Calculations on Ga4As3P [P-43m] with PBEsol yield a lattice parameter along the a axis of 5.604 Å, a ρ_calc of 5.043 g cm⁻³ and an average nearest-neighbor distance ⟨dNN⟩ of 2.404 Å. Calculations on monoclinic Li1 O8 V3 Zn2 [C2/m, No. 12] with PBE+U yield a lattice parameter along the a axis of 10.26 Å, a b of 6.031 Å, a unit-cell edge length c of 5.964 Å and a conventional-cell β of 125.3 deg. With PBEsol, we obtain for Mn6GaAl [Cmmm] (+1.6% biaxial strain in the (001) plane) a lattice parameter along the a axis of 5.356 Å, a b of 6.985 Å, a unit-cell edge length c of 5.227 Å, a ρ_calc of 7.241 g cm⁻³, an average nearest-neighbor distance ⟨dNN⟩ of 2.559 Å and a shortest Ga–neighbor distance in the first coordination shell of 2.558 Å. Calculations on monoclinic Ge1 N2 O1 Si1 [Cm, No. 8] with PBE yield a lattice parameter along the a axis of 10.27 Å, a b of 3.004 Å, a unit-cell edge length c of 4.818 Å, a ρ_calc of 3.643 g cm⁻³ and an average nearest-neighbor distance ⟨dNN⟩ of 1.712 Å. Calculations on trigonal Hf2 S3 Se3 Ta1 [P3m1, No. 156] ((0001) biaxial strain, ε = -1.2%) with PBE+D3(BJ) yield a lattice parameter along the a axis of 3.527 Å, a unit-cell edge length c of 17.84 Å, a ρ_calc of 7.526 g cm⁻³, an average nearest-neighbor distance ⟨dNN⟩ of 2.550 Å, a shortest Se–neighbor distance in the first coordination shell of 2.620 Å and a longest Se–X distance (X = first-shell neighbor) of 2.647 Å. With PBE, we obtain for monoclinic Cd4 Hg1 S2 Te3 [Cm, No. 8] ((100) biaxial strain, ε = -2%) a lattice parameter along the a axis of 14.96 Å, a b of 4.413 Å, a unit-cell edge length c of 10.78 Å, a ρ_calc of 5.810 g cm⁻³, an average nearest-neighbor distance ⟨dNN⟩ of 2.648 Å and a shortest Hg–neighbor distance in the first coordination shell of 2.644 Å. Calculations on trigonal Mn2 Ni1 S2 Se1 [P3m1, No. 156] with PBEsol (remark: doubtful) yield a lattice parameter along the a axis of 3.492 Å, a unit-cell edge length c of 8.559 Å, a ρ_calc of 5.725 g cm⁻³, an average nearest-neighbor distance ⟨dNN⟩ of 2.407 Å, a shortest Ni–neighbor distance in the first coordination shell of 2.275 Å and a longest Ni–X distance (X = first-shell neighbor) of 2.275 Å. With PBE, we obtain for tetragonal Hf1 Ru2 Si2 Sr1 [P4mm, No. 99] a lattice parameter along the a axis of 4.150 Å, a unit-cell edge length c of 7.174 Å, a ρ_calc of 7.046 g cm⁻³ and an average nearest-neighbor distance ⟨dNN⟩ of 2.611 Å. With PBE, we obtain for monoclinic Ge1 O6 Si2 [C2, No. 5] ([001] axis strained uniaxially by +0.75%) a lattice parameter along the a axis of 8.789 Å, a b of 4.999 Å, a unit-cell edge length c of 5.617 Å, a ρ_calc of 3.025 g cm⁻³, an average nearest-neighbor distance ⟨dNN⟩ of 1.645 Å and a shortest Ge–neighbor distance in the first coordination shell of 1.752 Å. With PBE+D3(BJ), we obtain for trigonal Ga1 In3 S1 Se3 [P3m1, No. 156] ([11-20] axis strained uniaxially by +0.8%) a lattice parameter along the a axis of 3.927 Å, a unit-cell edge length c of 16.29 Å, a ρ_calc of 5.186 g cm⁻³, an average nearest-neighbor distance ⟨dNN⟩ of 2.584 Å, a shortest Ga–neighbor distance in the first coordination shell of 2.523 Å and a longest Ga–X distance (X = first-shell neighbor) of 2.625 Å. Calculations on hexagonal WO3 [P6/mmm] (at 15 GPa) with PBEsol yield a lattice parameter along the a axis of 7.184 Å, a unit-cell edge length c of 3.723 Å, a ρ_calc of 6.941 g cm⁻³, an average nearest-neighbor distance ⟨dNN⟩ of 1.863 Å, a shortest O–neighbor distance in the first coordination shell of 1.862 Å and a longest O–X distance (X = first-shell neighbor) of 1.865 Å. When WO3 (P21/c) at ambient pressure is measured, the density is 7.16 g/cm³. When WO3 (P6/mmm) at ambient pressure is measured, a = 7.298, c = 3.899 Å (powder, diffraction). Calculations on orthorhombic Ag1 Mg1 Ni1 Y2 [Cmmm, No. 65] ((100) biaxial strain, ε = +3%) with PBEsol yield a lattice parameter along the a axis of 10.42 Å, a b of 11.48 Å, a unit-cell edge length c of 3.717 Å, a ρ_calc of 5.508 g cm⁻³, an average nearest-neighbor distance ⟨dNN⟩ of 2.793 Å and a shortest Ni–neighbor distance in the first coordination shell of 2.492 Å.